compound, symmetry, system, functional, remark, result, experiment
Ni5SiAs, P4/mmm, -, r2SCAN+rVV10, -, volume 11.5 Å³ per atom, -
MgB₇ (magnesium heptaboride), No. 12, "O substitutional on B (OB) (site 1 of 5), site fraction 1/56", DFT-PBEsol, doubtful, net spin moment of the cell 0.321 μB; largest spin moment on one atom 0.027 μB, -
Zn₃Al, No. 166, "(11-20)-oriented surface, 4.2 Å slab", DFT-PBEsol, -, work function 4.34 eV, -
Ca₃Y, No. 129, -, DFT-r2SCAN, -, density of states within about 0.2 eV of the Fermi level 1.270 states/eV per atom, -
ScTi₂Ga₄, No. 139, "(101)-oriented surface, 4.2 Å slab", BEEF-vdW, -, density of states within about 0.2 eV of the Fermi level 1.701 states/eV per atom, -
gamma-gallium selenide, -, "Bi substitutional on Ga (BiGa) (site 1 of 2), site fraction 1/14", rVV10, -, theoretical widest gap near the Fermi level 0.520 eV; theoretical gap between filled and empty levels 0.520 eV, undoped GaSe (R3m): band gap 2.0 eV
Ca2Pt2Pd2P3, I-4m2, "(100) surface, 8.2 Å film", DFT-PBEsol, -, theoretical band gap 0.00 eV, -
Ir₃Si, No. 140, "(101)-oriented surface, 8.7 Å slab", DFT-HSE06, -, work function 5.14 eV, -